Calculated properties

1. rhombohedral Pb3Sn2S3Se2 [R3m, no. 160], P = 2 GPa: r2SCAN a 4.190 Å, c lattice constant 51.30 Å, theoretical density 7.110 g cm⁻³, average nearest-neighbor distance 2.932 Å, minimum distance from Se to its nearest neighbors 2.971 Å, maximum distance from Se to its first-shell neighbors 3.037 Å
2. orthorhombic Ba3SiO [Imma, no. 74]: MACE-MPA-0+D3(BJ) (machine-learned potential) cell volume per atom 30.2 Å3/atom
3. NiAgAl2 [R3m]: HSE12s+SOC mean density of states in a window of roughly ±0.2 eV centred on EF 0.273 states/eV per atom, avg. Fermi velocity vF 7.990 10⁵ m/s
4. rock-salt scandium monosulfide, uniaxial [110] strain of +2.4%: HSE06 (remark: without LO-TO splitting) highest Γ-point phonon frequency 330 cm-1
5. cubic Ag3VTe4 [P-43m, no. 215]: PBEsol (remark: doubtful) ⟨ε∞⟩ 9.404, n_avg (long-wavelength limit, mean over directions) 3.067
6. C40 TaSi2 [P6422]: SevenNet-0 (machine-learned potential) cell volume per atom 14.7 Å3/atom [experiment: volume = 14.47 Å³/atom (diffraction)]
7. monoclinic LuAlSi2O7 [C2, no. 5]: PBEsol ⟨ε∞⟩ 3.306, n_avg (long-wavelength limit, mean over directions) 1.818
8. gamma-CuBr [F-43m]: PET-MAD-S 1.6 (machine-learned potential) cell volume per atom 22.5 Å3/atom [experiment: volume = 23.03 Å³/atom (diffraction)]
9. trigonal NbWSiC3 [P3m1, no. 156]: r2SCAN a 3.185 Å, c lattice constant 8.471 Å, theoretical density 7.604 g cm⁻³, average nearest-neighbor distance 1.978 Å
10. orthorhombic Sc5SbBi4 [Immm, no. 71]: HSE06 mean density of states in a window of roughly ±0.2 eV centred on EF 0.121 states/eV per atom
11. trigonal ordered Sc0.5Al0.5N [P3m1, no. 156], uniaxial [11-20] strain of -1.5%: PBEsol minimum optical phonon frequency ω_min at the Γ point (imaginary modes negative) 199.2 cm-1, average lattice thermal conductivity at room temperature 70.88 W/m-K, lattice thermal conductivity perpendicular to the c axis at room temperature 77.58 W/m-K, c-axis lattice thermal conductivity at room temperature 57.48 W/m-K, isotropic average of the lattice thermal conductivity tensor at room temperature in the absence of isotopic disorder 70.92 W/m-K
12. tetragonal NaMgSb [P4/nmm, no. 129]: evGW0@r²SCAN calculated bandgap energy 1.88 eV
13. tetragonal ordered Cs0.5Rb1.5Se [P-4m2, no. 115]: B3PW91 cell volume per atom 46.2 Å3/atom
14. LaTi2Zn [P4mm]: PET-OMat-S (machine-learned potential) cell volume per atom 21.0 Å3/atom
15. BaLaZn2Si2 [C2/m]: SOGGA mean density of states in a window of roughly ±0.4 eV centred on EF 0.540 states/eV per atom
16. tetragonal TiRuRh2 [P4/mmm, no. 123]: PBEsol elastic tensor component C13 199.0 GPa, elastic tensor component C33 401.8 GPa, elastic tensor component C44 183.7 GPa, directionally averaged bare plasma frequency 6.661 eV, basal-plane Drude plasma energy ħω_p 6.495 eV, c-axis unscreened plasma energy 6.983 eV